Calculated properties

With r2SCAN+rVV10, we obtain for C₁₄H₁₀CdN₆S₂ (P-1) an exfoliation energy (E_exf) of 14.5 meV Å⁻², an E_exf per atom of 24 meV/atom, an ionization potential (IP) of the isolated layer of 5.68 eV and an electron affinity EEA of the free-standing monolayer of 3.50 eV.
Calculations on titanium nitride (Ti₆N₅) (C2/m) with DFT (r2SCAN) yield a mean atomic volume of 10.3 A^3/atom.
With hybrid DFT (HSE06), we obtain for the (11-1) surface of ordered BeGeAs₀.₅P₁.₅ (C2) (GeP termination above BeP, from the bulk band edges) an E_vac − E_VBM of 5.71 eV.
Calculations on the (10-12) surface of SrHgSn intermetallic (P6₃mc) (a half layer of Hg termination above Sn and 2 Sr and, on the other side, a half layer of Hg termination above Sn) with DFT (r2SCAN) yield a mean E_surf of 0.68 J/m² and an average of the principal surface stresses (mean of both faces, tension positive) of 0.6 N/m.
With DFT (r2SCAN), we obtain for the (112) surface of magnesium platinum germanide (MgPt₅Ge) (P4/mmm) (2 Pt termination above MgPtGe) an E_surf of 1.55 J/m².
Calculations on Cu in an interstitial position in cotunnite-type CaH₂ with hybrid DFT (HSE06) yield a (3+/2+) CTL above the VBM of 0.20 eV, a (3+/2+) CTL below the CBM of 3.85 eV, a (2+/1+) CTL above the VBM of 0.74 eV, a (2+/1+) CTL below the CBM of 3.31 eV, a (1+/1-) CTL above the VBM of 3.61 eV and a (1+/1-) CTL below the CBM of 0.45 eV.
Calculations on a vacancy on the Al sublattice in CdAl₄Sb₄S (R3m) (site at 0 0 0.79, multiplicity 3, Wyckoff letter a) with hybrid DFT (HSE06) (remark: further charges may be stable) yield a (1-/2-) CTL above the VBM of 0.63 eV, a (1-/2-) CTL below the CBM of 0.72 eV, a (2-/3-) CTL above the VBM of 1.21 eV and a (2-/3-) CTL below the CBM of 0.13 eV.
With hybrid DFT (HSE06), we obtain for the Cs self-interstitial in CsOH·2H₂O (Pca2₁) a (1+/0) CTL above the VBM of 6.34 eV and a (1+/0) CTL below the CBM of 0.09 eV.
With DFT (r2SCAN), we obtain for the (100) surface of CePdSb2 (P4/nmm) (ending in CePdSb2 over CePdSb2) an E_surf of 0.91 J/m².
With r2SCAN+rVV10, we obtain for Nb₃SeI₃Br₃Cl (P3m1) a monolayer thickness excluding van der Waals radii of 3.55 angstrom, a monolayer strain on release from the crystal of 0.0 %, a center-to-center distance between adjacent layers in the bulk of 6.60 angstrom and a minimum interatomic separation between neighbouring layers of 3.73 angstrom.
Calculations on the (110) surface of Al(OH)₂Br·2H₂O (C2/c) (H termination above Br, from the bulk band edges) with hybrid DFT (HSE06) yield an E_vac − E_VBM of 8.38 eV.
With r2SCAN with HSE06 band edges, we obtain for a vacancy on the Pb sublattice in lead titanium oxide (Pb₅Ti₅O₁₄) (P1) (1a site at x = 0.8, y = 0.22, z = 0.41, growth conditions giving the lowest defect formation energy) (remark: further charges may be stable; Its formation energy is below zero at every Fermi level, so either the crystal takes up this defect in bulk, or a competing phase that would limit it isn't listed) a formation energy with the Fermi level at midgap of -0.18 eV.
Calculations on Cs vacancy (V_Cs) diffusion in CsCl-type CsI (q = -1) with RPA+ on r2SCAN's orbitals (remark: not checked against measurements) yield an energy barrier of the shortest elementary jump (4.62 Å) of 0.39 eV.
Calculations on the (111) surface of NaCl-type SnP (P termination above Sn and, on the other side, Sn termination above P) with DFT (r2SCAN) yield a mean E_surf of 0.29 J/m² and an average of the principal surface stresses (mean of both faces, tension positive) of -0.1 N/m.
With hybrid DFT (HSE06), we obtain for an As–vacancy defect pair (As_Si–V_Si) in α-quartz SiO₂ (remark: As_Si–v_Si(-1) has rearranged away from the named sites; the host may rearrange around As_Si–v_Si(-1)) a pairing energy for Fermi energy at mid-gap (isolated defects minus complex) of 2.92 eV.
Calculations on Cu in an interstitial position in Te (R-3) (in the growth limit that most favours this defect) with r2SCAN+rVV10 with HSE06 band edges (remark: further charges may be stable) yield an E_form at the VBM (q = +1) of 0.21 eV, an E_form at the VBM (q = 0) of 0.77 eV and an E_form at the VBM (q = -1) of 1.21 eV.
Calculations on a neutral vacancy on the F sublattice in Y(SeO₄)F (C2/m) (F-rich limit) with DFT (r2SCAN) yield a formation energy of 5.01 eV.
Calculations on HfOs intermetallic (Pm-3m) with DFT (r2SCAN) yield a mean atomic volume of 17.1 A^3/atom. Experiment gives it a volume of 16.99 Å³/atom (diffraction).
Calculations on the (100) surface of barium sulfide (BaS₃) (P-42₁m) (S termination above BaS, from the bulk band edges) with hybrid DFT (HSE06) yield an electron affinity of 3.49 eV.
With hybrid DFT (HSE06), we obtain for an Al antisite on the Te site in chalcopyrite LiAlTe₂ (remark: further charges may be stable) a (1-/2-) CTL above the VBM of 2.89 eV and a (1-/2-) CTL below the CBM of 0.19 eV.
With r2SCAN+rVV10 with HSE06 band edges, we obtain for a Sn-on-As substitution in InAsSe₃ (Cmc2₁) (in the growth limit that most favours this defect) (remark: further charges may be stable) an E_form at the VBM (q = +1) of -0.29 eV, an E_form at the VBM (q = 0) of 0.41 eV and an E_form at the VBM (q = -1) of 1.05 eV.
Calculations on interstitial H in Sr2ScGaO5 (Ima2) with r2SCAN with HSE06 band edges yield a (1+/1-) CTL above the VBM of 2.84 eV and a (1+/1-) CTL below the CBM of 1.66 eV.
Calculations on a vanadium-on-Cu substitution in YCuOSe (P4/nmm) with r2SCAN with HSE06 band edges yield a PL band width W(300 K) for hole capture by the 0 state of 0.41 eV.
Calculations on the (110) surface of copper cobalt fluoride (CuCoF₄) (Cmmm) (F termination above Cu, from the bulk band edges) with hybrid DFT (HSE06) yield an electron affinity of 5.03 eV.
With hybrid DFT (HSE06), we obtain for the (001) surface of ZnAl₂Se₂S₂ (C2) (a half layer of AlSe₂ termination above ZnAlS₂, from the bulk band edges) an electron affinity of 3.81 eV.
With hybrid DFT (HSE06), we obtain for the O self-interstitial in monoclinic HfO₂ a metastable (0/1-) CTL above the VBM of 2.88 eV, a metastable (0/1-) CTL below the CBM of 2.81 eV, a metastable (1-/2-) CTL above the VBM of 2.09 eV and a metastable (1-/2-) CTL below the CBM of 3.60 eV.
Calculations on the (010) surface of GdB₃O₆ (C2/c) (2 B termination above 2 O, from the bulk band edges) with DFT (r2SCAN) yield an electron affinity of 3.08 eV.
Calculations on the (10-14) surface of GaRhO3 (R-3) (ending in O over 2 O, from the bulk band edges) with DFT (r2SCAN) yield an electron affinity of 4.66 eV.
Calculations on the Se self-interstitial in ordered Cd₀.₇₅Zn₀.₂₅Se (P-43m) (in the growth limit that most favours this defect) with r2SCAN+rVV10 with HSE06 band edges yield an E_form at the VBM (q = +3) of 1.99 eV, an E_form at the VBM (q = +2) of 1.39 eV, an E_form at the VBM (q = +1) of 1.19 eV, an E_form at the VBM (q = 0) of 1.54 eV, an E_form at the VBM (q = -1) of 3.82 eV and an E_form at the VBM (q = -2) of 5.46 eV.
With r2SCAN with HSE06 band edges, we obtain for a B-on-Si substitution in zinc-blende Ge₀.₅Si₀.₅ (F-43m) (in the growth limit that most favours this defect) a formation energy with the Fermi level at midgap of 0.81 eV.
With r2SCAN+rVV10, we obtain for As and Sb on each other's sites in In8SbAs7 (F-43m) (charge: 0) a defect formation energy E_form of a closely spaced antisite pair of -0.18 eV.
Calculations on the (111) surface of FeRh2S4 (Fd-3m) (ending in Fe over 3 S) with DFT (r2SCAN) yield a work function Φ of 6.01 eV.